DFT results

* In9Al2GaTe3Se9 (P31m), -1% biaxial strain in the (0001) plane: PBE+D3(BJ) electron effective mass 0.11 electron masses
* BN (P-6m2): GFN1-xTB (tight binding) (remark: without LO-TO splitting) highest zone-center phonon 1255 cm⁻¹; vs measured: BN (hexagonal, AA' stacking, P63/mmc): highest zone-centre phonon 1366 cm⁻¹ (Raman spectroscopy)
* GaAlNAs (P3m1), +1.5% uniaxial strain along [1-100]: PBEsol volume 16.6 Å³ per atom
* Cu$_{2}$SbBr (P3m1): optB88-vdW (remark: doubtful: it includes the strain energy of another functional's geometry) formation energy -0.04 eV per atom
* SnSi$_{7}$C$_{4}$Ge$_{4}$ (P3m1): GFN1-xTB (tight binding) lowest optical phonon at the zone centre (negative if imaginary) 17.31 cm⁻¹
* GeSi$_{2}$O$_{6}$ (C2), +2% biaxial strain parallel to (001): PBE (remark: doubtful) hole mass (harmonic mean over directions) 3.550 m_e
* PdFe (Pm-3m): PBE (remark: not the ground state) largest spin moment on one atom 3.090 μB; vs measured: PdFe (CuAuI type, P4/mmm): ordered moment 2.85 μB (for Fe)
* InAlN$_{2}$ (R-3m), +1% (0001) biaxial strain, out-of-plane dimension fixed: HSE06@PBE calculated band gap 2.82 eV; vs measured: Al0.5In0.5N (alloy, wurtzite, P63mc): optical gap 2.56 eV (film, sputtered on sapphire, degenerate n-type 10^20-10^21 cm-3, Burstein-Moss shifted)
* Co$_{3}$NiSi$_{8}$ (R-3m), -0.5% strain applied along the [11-20] axis: PET-OMAD-S (machine-learned potential) volume 12.6 Å³ per atom
* Ni (Fm-3m): PW91 magnetic moment 0.65 μB per atom; vs measured: saturation moment per atom 0.6 μB (fcc)
* ZnSnCSe (I2$_{1}$2$_{1}$2$_{1}$): HSE06 calculated band gap 0.58 eV
* ZnCu2 (I4/mmm), -1% biaxial strain in the (001) plane: PBE volume 12.7 Å³ per atom
* AlSe, nanosheet: PBEsol hole mass (harmonic mean over directions) 2.541 m_e
* WO$_{3}$ (Pm-3m), +1.5% (110) biaxial strain, out-of-plane dimension fixed: PBEsol energy relative to the unstrained cell 10.31 meV/atom, mean in-plane stress, positive in tension 8.011 GPa
* Ga$_{2}$AlBAs$_{4}$ (P3m1), -1.5% strain applied along the [1-100] axis: PET-OMAD-S (machine-learned potential) (remark: without LO-TO splitting) highest zone-center phonon 596 cm⁻¹
* Cu6GaSn (Pmm2), +0.8% biaxial strain in the (001) plane: PET-OMAD-S (machine-learned potential) volume 13.0 Å³ per atom
* Cu2SSe (P-6m2): MACE-MPA-0 (machine-learned potential) volume 16.0 Å³ per atom
* NbW3SSe7 (P3m1), +2% uniaxial strain along [1-100], other dimensions held: PBE calculated band gap 0.00 eV
* AlB2-type ScB$_{2}$ (P6/mmm), +2% strain applied along the [11-20] axis: PBE lowest optical phonon at the zone centre (negative if imaginary) 406.0 cm⁻¹
* AlGa$_{2}$P$_{3}$ (I-4m2): GFN1-xTB (tight binding) elastic constant C44 49.94 GPa, Poisson's ratio (Hill average) 0.264, Vickers hardness (empirical estimate) 5.853 GPa, longitudinal speed of sound in a polycrystal 6.096 km/s, transverse speed of sound in a polycrystal 3.454 km/s, elastic Debye temperature 407.6 K
* GeSiO$_{4}$ (Cmmm), +2% strain applied along the [001] axis: PBEsol (remark: without LO-TO splitting) highest zone-center phonon 874 cm⁻¹
* CoPt (Pm-3m): vdW-DF-cx magnetic moment 1.10 μB per atom; vs measured: CoPt (tetragonal, P4/mmm): saturation moment per atom 1.18 μB
* LaRu$_{3}$SiSb (P-6m2): PBEsol density of states within about 0.2 eV of the Fermi level 0.826 states/eV per atom
* WHfO4 (Cmmm): PET-OMAD-S (machine-learned potential) volume 11.8 Å³ per atom
* NbW (R-3m): PBE volume 17.5 Å³ per atom
* Cu$_{6}$SnSi (Pmm2): r²SCAN density of states within about 0.2 eV of the Fermi level 0.232 states/eV per atom
* InGaCuO4 (R3m): LDA magnetic moment 0.15 μB per atom
* Fe$_{2}$IrPd (P4/mmm), -1.6% biaxial strain parallel to (001): r²SCAN magnetic moment 0.00 μB per atom
* ω-Ti: GFN1-xTB (tight binding) volume 18.3 Å³ per atom; vs measured: Ti (P63/mmc): volume 17.66 Å³/atom (diffraction)
* 4H-SiC (P63mc), +1% biaxial strain in the (10-10) plane: PBEsol lowest optical phonon at the zone centre (negative if imaginary) 187.6 cm⁻¹, mean electronic relative permittivity 7.259; vs measured: unstrained SiC (4H, P63mc): electronic permittivity 6.78 (along c)
* BiVSe$_{4}$ (P-6m2), +1.5% biaxial strain parallel to (0001): AM05 magnetic moment 0.15 μB per atom
* Sc$_{4}$AlBN$_{6}$ (P3m1): PET-OMat-S (machine-learned potential) lowest optical phonon at the zone centre (negative if imaginary) -298.6 cm⁻¹